DFT results

crystal, space group, case, theory, remark, result, experiment
tetragonal Ga6P5As, P-4m2, "+1% [100] uniaxial strain, lateral dimensions fixed", PBEsol+SOC, -, calculated lowest direct bandgap 1.305 eV, -
monoclinic ordered W0.75Mo0.25S1.25Se0.75, Pm, -, GFN1-xTB (tight binding), doubtful: it relaxed to a cell whose proportions differ from the given one's by over 8%, directional harmonic mean hole mass ⟨1/mh*⟩⁻¹ 0.771 mₑ, -
cubic Li2IrGa, F-43m, -, DFT-PBEsol, -, calculated VBM–CBM gap 0.0 eV, -
monoclinic Ru3Cu4Al3, Pm, under 5 GPa, DFT (LDA), -, mean density of states in a window of roughly ±0.2 eV centred on EF 0.493 states/eV per atom, -
monoclinic CoNiSi2, P21, "-3.6% [100] uniaxial strain, lateral dimensions fixed", DFT-PBE, -, calculated VBM–CBM gap 0.0 eV, -
demicheleite-(Cl) (BiSCl), -, [010] axis strained uniaxially by -4.5%, PBEsol+D3(BJ), -, average electron effective mass 0.67 mₑ, -
CuCr2O4, Fd-3m, +1.5% biaxial strain in the (111) plane, DFT-PBE, -, largest local spin magnetic moment μ_spin 2.643 μ_B; E_strained − E_unstrained 3.663 meV/atom; mean in-plane stress σ∥ (positive = tensile) 3.959 GPa, "unstrained CuCr2O4 (Fddd): ordered moment 2.61 μB (for Cr, 2 K, neutron powder diffraction)"
VMoSeTe3, -, sheet, DFT (LDA), doubtful, work function φ 5.3 eV, -
monoclinic CoPdSi2, P21, -, DFT-PBE, -, mean density of states in a window of roughly ±0.2 eV centred on EF 0.420 states/eV per atom, -
trigonal Sn2ZnSe3, P-3m1, -, DFT-PBE, -, calculated VBM–CBM gap 0.0 eV, -
NaAsF6, Fm-3m, -, PET-OMAD-S (machine-learned potential), -, polycrystalline longitudinal sound velocity 3.535 km s⁻¹; aggregate shear-wave velocity VS 1.830 km s⁻¹; θD^el 236.6 K, -
orthorhombic TiV3O8, Cmmm, -, DFT-PBE, -, mean density of states in a window of roughly ±0.4 eV centred on EF 0.479 states/eV per atom; spin polarisation near the Fermi level 88.65 %; largest local spin magnetic moment μ_spin 0.811 μ_B; energy relative to the ordered Immm structure -1.330 meV/atom, -
cubic Ba2TaTiO6, Fm-3m, -, MACE-MPA-0 (machine-learned potential), -, shear modulus (VRH average) 86.85 GPa; Hill-averaged Young's modulus 219.2 GPa; elastic tensor component C11 261.1 GPa; elastic tensor component C12 99.72 GPa; elastic tensor component C44 91.23 GPa; νH 0.262, -
trigonal Hg3Zn3STe5, P3m1, -, revPBE, -, atomic volume 33 Å³/atom, -
HfZrO4, I41/a, -, SCAN, doubtful: it includes the strain energy of another functional's geometry, formation energy -3.9 eV/atom, -
tetragonal Mg3Cu2O4Cl2, I4/mmm, -, DFT (r2SCAN), -, cell parameter a 3.717 Å; lattice constant c 21.23 Å; density 3.792 g/cm^3; mean nearest-neighbor separation 2.135 Å; distance from magnesium to the closest atom in its first coordination shell 2.279 Å; maximum distance from Mg to its first-shell neighbors 2.357 Å, -
rutile-type ZrO2, -, -, DFT-PBE, -, structural energy difference relative to the P21/c form 44.41 meV/atom, -
rhombohedral ordered Zn3As1.5P0.5, R-3m, -, DFT-PBEsol, -, formation energy 0.1 eV/atom, -
cubic Laves phase CaPt2, -, under 1.5 GPa, optB88-vdW, -, atomic volume 19 Å³/atom, -
cubic LiPdAl2, Fm-3m, -, DFT (LDA), without LO-TO splitting, highest-frequency Γ mode without LO–TO splitting 451 cm⁻¹, -
hexagonal YPdAl, -, "ε_biax = -3% in the (11-20) plane, all other strains zero", DFT-PBE, -, mean nearest-neighbor separation 2.719 Å; distance from yttrium to the closest atom in its first coordination shell 2.872 Å; maximum distance from Y to its first-shell neighbors 3.245 Å, -
orthorhombic GaAl5As6, Pmm2, under biaxial strain of -1.5% in the (001) plane, GFN1-xTB (tight binding), -, E_strained − E_unstrained 2.593 meV/atom; mean in-plane stress σ∥ (positive = tensile) -1.285 GPa, -
orthorhombic Fe2PtPd, Pmmm, -, MACE-MPA-0 (machine-learned potential), -, formation energy -0.1 eV/atom, -
monoclinic Sr4MgTi3O10, Cm, -, DFT-PBEsol, -, minimum pair distance r_min around Ti sites 1.812 Å, -
alpha-Ge3N4, -, under biaxial strain of +2% in the (10-10) plane, PET-OMAD-S (machine-learned potential), -, atomic volume 13 Å³/atom, -
rhombohedral Mn2Co4SnSb, R-3m, -, DFT (LDA), -, atomic volume 13 Å³/atom, -
monoclinic Na2SnCPO7, P21/m, -, DFT-PBEsol, -, formation energy -1.9 eV/atom, -
hexagonal Ca2H3NO6, P-62m, -, DFT (r2SCAN), doubtful: the cell is unstable against strain in DFT, incompressibility 72 GPa, -
tetragonal Sc2O2Se, I4/mmm, -, DFT-PBE, -, incompressibility 97 GPa, -
orthorhombic Fe3Pt2Ni3, Pmmm, -, EAM (force field), -, atomic volume 12 Å³/atom, -
tetragonal Pd3Fe, I4/mmm, -, DFT-PBEsol, doubtful: it includes the strain energy of another functional's geometry, structural energy difference relative to the Pm-3m form 4.58 meV/atom, -
ZrTiSn2, Pmn21, -1.5% biaxial strain in the (010) plane, DFT-PBEsol, doubtful, mean density of states in a window of roughly ±0.2 eV centred on EF 0.381 states/eV per atom, -